Simulation summary

Q: What does r2SCAN+D3(BJ) give for Br6PdSe2 (#2) (P = 3 GPa) (remark: without LO-TO splitting)?
A: The maximum zone-center phonon frequency (no LO-TO splitting) is 287 cm-1.

Q: What does DFT (r2SCAN) give for C5Nb2Si2Ti (#160) (remark: without LO-TO splitting)?
A: The maximum zone-center phonon frequency (no LO-TO splitting) is 764 cm-1.

Task: estimate the MACE-MPA-0 (machine-learned potential) result for AgAu6Li (#65) (-1.5% uniaxial deformation along [010]) (remark: without LO-TO splitting).
Answer: maximum zone-center phonon frequency (no LO-TO splitting) 252 cm-1

Task: estimate the DFT (r2SCAN) result for NaYW2O8 (I-4) (on the lattice of NaBiW2O8) (remark: without LO-TO splitting).
Answer: maximum zone-center phonon frequency (no LO-TO splitting) 915 cm-1

Task: estimate the PET-OMat-S (machine-learned potential) result for Sn2Pb5Si (P3m1) (remark: without LO-TO splitting).
Answer: maximum zone-center phonon frequency (no LO-TO splitting) 254 cm-1

Task: estimate the MACE-MPA-0 (machine-learned potential) result for HfNiP (#187) (remark: without LO-TO splitting).
Answer: maximum zone-center phonon frequency (no LO-TO splitting) 400 cm-1

Q: What does MACE-MPA-0 (machine-learned potential) give for CNb2O3Zr2 (#65) (remark: doubtful: it relaxed to a cell whose proportions differ from the given one's by over 8%; without LO-TO splitting)?
A: The maximum zone-center phonon frequency (no LO-TO splitting) is 582 cm-1.

Task: estimate the PET-OMAD-S+D3(BJ) (machine-learned potential) result for GaH5Sr (#216) (remark: without LO-TO splitting).
Answer: maximum zone-center phonon frequency (no LO-TO splitting) 1858 cm-1

Task: estimate the DFT (r2SCAN) result for HfSnO4 (I-4m2) (remark: without LO-TO splitting).
Answer: maximum zone-center phonon frequency (no LO-TO splitting) 730 cm-1

Task: estimate the DFT (r2SCAN) result for AuIRb2 (#225) (remark: without LO-TO splitting).
Answer: maximum zone-center phonon frequency (no LO-TO splitting) 74 cm-1

Task: estimate the DFT (PBEsol) result for SrAgBi (I41md) (at 1 GPa) (remark: without LO-TO splitting).
Answer: maximum zone-center phonon frequency (no LO-TO splitting) 161 cm-1

Q: What does DFT (PBEsol) give for Cd2Fe3Si (R-3m) (+2.4% biaxial strain in the (0001) plane, other dimensions held) (remark: without LO-TO splitting)?
A: The maximum zone-center phonon frequency (no LO-TO splitting) is 391 cm-1.

Task: estimate the DFT (r2SCAN) result for Al3NAs2 (I-4m2) (at 16 GPa) (remark: without LO-TO splitting).
Answer: maximum zone-center phonon frequency (no LO-TO splitting) 629 cm-1

Q: What does DFT (PBEsol) give for HfPt2Si2 (I4/mmm) (on the lattice of HfNi2Si2) (remark: without LO-TO splitting)?
A: The maximum zone-center phonon frequency (no LO-TO splitting) is 787 cm-1.

Task: estimate the DFT (PBEsol) result for AgAuPt2 (#10) ((001)-plane biaxial strain: +1%) (remark: without LO-TO splitting).
Answer: maximum zone-center phonon frequency (no LO-TO splitting) 196 cm-1

Q: What does hybrid DFT (HSE06) give for GaPPt5 (#123) (uniaxially strained by -4.5% along [110], zero transverse strain) (remark: without LO-TO splitting)?
A: The maximum zone-center phonon frequency (no LO-TO splitting) is 402 cm-1.

Task: estimate the PET-OMat-S (machine-learned potential) result for Pb3SSe3Sn (#160) (remark: without LO-TO splitting).
Answer: maximum zone-center phonon frequency (no LO-TO splitting) 194 cm-1

Q: What does vdW-DF3-opt2 give for NaF (I4/mmm) (remark: without LO-TO splitting)?
A: The maximum zone-center phonon frequency (no LO-TO splitting) is 300 cm-1.
Experimentally, NaF (Fm-3m) has a highest zone-centre phonon of 250.5 cm⁻¹.

Task: estimate the DFT (r2SCAN) result for CaS2Sn (#123) (remark: without LO-TO splitting).
Answer: maximum zone-center phonon frequency (no LO-TO splitting) 229 cm-1

Q: What does DFT (PBEsol) give for AgAl2AuLa8 (#139) (+4.5% shear deformation between [100] and [001]) (remark: without LO-TO splitting)?
A: The maximum zone-center phonon frequency (no LO-TO splitting) is 226 cm-1.

Q: What does DFT (PBEsol) give for Rb2Se (#43) (in the unit cell of Cs2Se) (remark: without LO-TO splitting)?
A: The maximum zone-center phonon frequency (no LO-TO splitting) is 98 cm-1.

Task: estimate the SevenNet-0 (machine-learned potential) result for Sc3YZn4 (#123) (remark: without LO-TO splitting).
Answer: maximum zone-center phonon frequency (no LO-TO splitting) 173 cm-1

Q: What does hybrid DFT (HSE06) give for MgOSc2Zr (#123) (remark: without LO-TO splitting)?
A: The maximum zone-center phonon frequency (no LO-TO splitting) is 454 cm-1.

Task: estimate the MACE-MPA-0 (machine-learned potential) result for Mo3Ag (Pm-3n) (remark: without LO-TO splitting).
Answer: maximum zone-center phonon frequency (no LO-TO splitting) 180 cm-1

Q: What does DFT (PBEsol) give for Al2As4In3N (#160) (remark: without LO-TO splitting)?
A: The maximum zone-center phonon frequency (no LO-TO splitting) is 487 cm-1.

Q: What does BLYP give for LaO6PbSb (#149) (P = 10 GPa) (remark: without LO-TO splitting)?
A: The maximum zone-center phonon frequency (no LO-TO splitting) is 649 cm-1.

Q: What does PET-OMAD-S (machine-learned potential) give for ordered HgSe0.2Te0.8 (#82) (remark: without LO-TO splitting)?
A: The maximum zone-center phonon frequency (no LO-TO splitting) is 157 cm-1.

Q: What does DFT (r2SCAN) give for Zr3SiSe (Cmcm) (remark: without LO-TO splitting)?
A: The maximum zone-center phonon frequency (no LO-TO splitting) is 350 cm-1.

Q: What does DFT (r2SCAN) give for MgS (R3m) (remark: without LO-TO splitting)?
A: The maximum zone-center phonon frequency (no LO-TO splitting) is 424 cm-1.
Measurements on MgS (Fm-3m) find a highest zone-centre phonon of 240 cm⁻¹ (infrared spectroscopy).

Task: estimate the DFT (PBEsol) result for CdY2Ag (P4/mmm) (remark: without LO-TO splitting).
Answer: maximum zone-center phonon frequency (no LO-TO splitting) 144 cm-1

Task: estimate the DFT (PBEsol) result for Hg4SSeTe2 (#121) (+1.2% uniaxial deformation along [110]) (remark: without LO-TO splitting).
Answer: maximum zone-center phonon frequency (no LO-TO splitting) 231 cm-1

Q: What does DFT (PBEsol) give for As3GaIn2 (#156) (remark: without LO-TO splitting)?
A: The maximum zone-center phonon frequency (no LO-TO splitting) is 246 cm-1.